compound	symmetry	theory	result	measured
cubic La3AlS	Pm-3m, no. 221	r²SCAN	volume per atom 33.0 Å³/atom	-
orthorhombic Y2InSbO7	Ama2, no. 40	DD-r2SCANH+SOC	calculated band-gap energy 5.52 eV	Y2InSbO7 (pyrochlore, Fd-3m): optical gap 2.62 eV
rhombohedral AgCu	R-3m, no. 166	GGA-PBEsol	calculated band-gap energy 0.00 eV	-
monoclinic bismuth orthotantalate	Cm, no. 8	DD-PBE0	calculated band-gap energy 4.55 eV	BiTaO4 (P-1): band gap 2.77 eV (powder, UV-visible diffuse reflectance)
InGa2AlO6	P1	HSE	mass density 6.059 g cm⁻³; mean distance to the closest neighbouring atom 1.920 Å; a-axis lattice constant 5.843 Å; b 5.936 Å; unit cell dimension c 5.964 Å; mean In–neighbor distance (6 nearest neighbors) 2.150 Å	-
cubic NbTa2Mo	Fm-3m, no. 225	r²SCAN	volume per atom 17.3 Å³/atom	-
orthorhombic Cd2Pb2S3Se	Pmm2, no. 25	r²SCAN	hole conductivity effective mass (directional harmonic mean) 0.773 m_0	-
rhombohedral Cd5SSe2Te2	R3m, no. 160	r²SCAN	CBM effective mass 0.09 m_0	-